Calculations on SnS₂ (tin(IV) sulfide) in Fd-3m with GGA-PBEsol (remark: doubtful) yield a static permittivity of 14. In experiments on SnS2 (P-3m1), the static permittivity is 6.2 (along c).

Calculations on a neutral interstitial nitrogen atom (Nᵢ) in Pt₉Sn₂Sb in P4/mmm (24-atom supercell, elemental reference states) with HSE06 hybrid DFT (remark: doubtful: it includes the strain energy of another functional's geometry) yield a defect formation energy of 4.5 eV.